DFT results

With phonons alone in r2SCAN, at 300 K, we obtain for cubic lithium copper germanide LiCu2Ge (No. 225) an electron mean free path λ at room temperature (r2SCAN, with any SOC correction) of 14.2 nm and a ρph(300 K) from r2SCAN with any SOC correction of 7.22 uOhm cm.
With a photodiode's simulation (drift-diffusion, with HSE06's gap and AMSET on r2SCAN's bands), we obtain for monoclinic monocalcium aluminate (No. 4) (wavelength: 193, thickness: 2000, diameter: 50, bias: 3, gap: HSE06, bands: semilocal) a PD bandwidth of 0.14 GHz, a QE at 193 nm of 67 %, a bandwidth-efficiency product of 0.09 GHz and a saturation photocurrent per unit area of 43.8 A/cm².
With HSE06 with spin-orbit coupling, on the junction's k-mesh, we obtain for rhombohedral Ag3Zn2SbO6 (No. 167) a computed Eg of the junction material (with SOC) of 1.78 eV.
With r²SCAN, we obtain for Pd3C (R-3c) a mass density of 10.45 g/cm^3, a signed distance to the hull of all other phases (positive above) of 170 meV per atom, a cohesion energy of 4.81 eV/atom and a density of states at the Fermi energy of 0.39 per eV per atom.
As measured, BaSe3 (P-421m) has a thermal conductivity of 1.07 W/(m K) (polycrystal, 295 K, total thermal conductivity of a semiconductor). Calculations on BaSe3 (P-421m) with r²SCAN yield an aa component of the lattice thermal conductivity tensor at room temperature (BTE with r2SCAN force constants) of 1.06 W/m-K, a b-axis κl at room temperature obtained by solving the BTE with the r²SCAN functional of 1.06 W/m-K, a r2SCAN BTE lattice thermal conductivity along c at room temperature of 0.96 W/m-K, a r2SCAN BTE mean free path Λ50 at 50% thermal conductivity accumulation at room temperature of 13.6 nm, a κL (avg., isotopically pure, 300 K, r2SCAN-BTE) of 1.03 W/m-K and a r2SCAN BTE 4ph share of heat-carrying phonon scattering at room temperature of 7.6 %.
Calculations on cubic silver silicide Ag2Si (No. 225) with r²SCAN yield a modulus of rigidity of 30 GPa and a Young's modulus E of 82 GPa.
Calculations on monoclinic barium tungsten oxide Ba2W3O10 (No. 12) with r2SCANh yield a total magnetic moment per atom of 0.00 μB per atom.
With r²SCAN, we obtain for Heusler Cu2ZrAl a ξ_clean (r²SCAN) of 5528 nm, a λL (clean limit, r2SCAN) of 42 nm, a λep⟨(ħω)²⟩ with the r²SCAN functional of 110 meV² and an α²F-weighted log-average phonon energy from r2SCAN of 12.5 meV.
Calculations on a (001)-oriented monoclinic silver zinc manganese oxide Ag2ZnMnO4 surface (No. 13) with r2SCAN+U yield a surface energy per unit area of 0.86 J m-2.
With Boltzmann equation in r2SCAN, we obtain for monoclinic strontium gallium antimonide SrGa2Sb2 (No. 10) a r2SCAN BTE coherent share of κ_lat at room temperature of 6.29 %, a lattice thermal conductivity anisotropy ratio κ_max/κ_min at room temperature (BTE, r2SCAN) of 1.49, a lattice thermal conductivity along the least conductive direction at room temperature (BTE, r2SCAN) of 3.00 W/m-K, an average relative linewidth ⟨Γ/ω⟩ at room temperature from the r2SCAN phonon Boltzmann equation of 1.46 % and a κl,avg (300 K, phonon BTE, r2SCAN) of 3.82 W/m-K.
With phonons alone in r2SCAN, at 300 K, we obtain for rhombohedral intermetallic CsGa7 (No. 166) an electron mean free path λ at room temperature (r2SCAN, with any SOC correction) of 10.0 nm and a ρph(300 K) from r2SCAN with any SOC correction of 100.45 uOhm cm.
With r²SCAN, we obtain for a (110)-oriented orthorhombic SrGe6N8 surface (No. 44) an ionization potential of 4.74 eV.
With linear response in PBEsol, we obtain for cubic scandium aluminum oxide Sc3AlO (No. 221) an electron-phonon coupling parameter λel-ph of 0.33.
With r²SCAN, we obtain for rhombohedral intermetallic Sc2TiRe3 (No. 166) a mean atomic volume of 17.4 Å³ per atom.
With r²SCAN, we obtain for the (001) surface of Ti4O5 (I4/m) a work function of 2.01 eV.
Calculations on tetragonal ErRh2B2C (No. 139) with r²SCAN yield a r2SCAN electron-phonon resistivity at room temperature in the lowest-resistivity direction, including any SOC correction of 18.08 uOhm cm.
Calculations on a (310)-oriented tetragonal intermetallic Nb8In surface (No. 139) with r²SCAN yield a surface energy per unit area of 2.13 J m-2.
In the lab, Fe2SiO4 (fayalite) shows a refractive index of 1.8642 (at 589 nm, mineral). In the lab, Fe2SiO4 (fayalite, Pnma) shows a size of the birefringence of 0.052. With HSE06, on the structure from r2SCAN+U, of the electrons alone, at long wavelengths, we obtain for gamma-iron orthosilicate a Δn of 0.025 and an optical index n of 1.966.
With r2SCAN+rVV10, we obtain for monoclinic Ba2GeP2 (No. 14) a mean atomic volume of 29.4 Å³ per atom.
With r²SCAN, we obtain for monoclinic silver gold sulfide AgAuS (No. 11) an incompressibility of 32 GPa.
Calculations on Ti5Re4Cu (P4/mmm) (gap: HSE06, wavelength: 365, period: 100, width: 30, height: 200) with r2SCAN, with independent particles yield a n (film, λ = 365 nm) of 3.78 and an imaginary refractive index k of the film at 365 nm of 2.79.
With the Bethe-Salpeter equation for an X-ray absorption spectrum (on r2SCAN's bands), we obtain for monoclinic titanium(IV) nitrate (No. 14) (remark: at one of N's 4 sites) a N K-edge XANES first-peak cross section (BSE) of 7.17 Mb.
With r2SCAN+rVV10, we obtain for orthorhombic intermetallic MgPd2 (No. 62) a mean atomic volume of 15.1 Å³ per atom.
With r²SCAN, we obtain for orthorhombic hafnium zirconium cobalt silicide Hf2ZrCo2Si3 (No. 63) a redness minus yellowness (a* − b*) of -0.3.
With r2SCAN+U, we obtain for Cu2FeO4 (Imma) a mean atomic volume of 10.2 Å³ per atom.
With r2SCAN+rVV10, we obtain for tetragonal Ba2InO3Cl (No. 129) an E_f of -2.66 eV/atom.
With r²SCAN, we obtain for cubic zirconium gallium carbide Zr3GaC (No. 221) an rms group velocity of electrons at the Fermi energy of 4.40 10⁵ m/s, an ωp (E ∥ a) of 3.42 eV, a b-axis plasma frequency of 3.42 eV and an intraband plasma frequency for c-axis polarisation of 3.42 eV.
With r²SCAN, we obtain for a (110)-oriented tetragonal ordered Hf0.5Zr0.5C surface (No. 123) a work function of 4.14 eV.
With HSE06, we obtain for tetragonal CsPO2N2H4 (No. 96) a computed minimum direct band gap of 6.36 eV.
Measurements on BaFe2O4 (Cmc21) find an ordered moment of 4.58 μB (for Fe). With r2SCAN+U, we obtain for BaFe2O4 (Cmc21) a largest site-resolved magnetic moment of 3.67 μB, a magnetization of 0.00 T and a ferromagnetic stabilization energy relative to the lowest competing magnetic order of -313 meV per magnetic atom.
With r2SCAN+rVV10, we obtain for tetragonal ordered Mg0.2Zn0.8S (No. 82) a mean atomic volume of 19.9 Å³ per atom.
Calculations on monoclinic titanium sulfide Ti4S (No. 13) with r2SCAN, intrinsic part, bands filled at 300 K yield a SHC for spin along the spin-current direction (r2SCAN) of 30 ħ/e S/cm and a σSH (r2SCAN) of -31 ħ/e S/cm.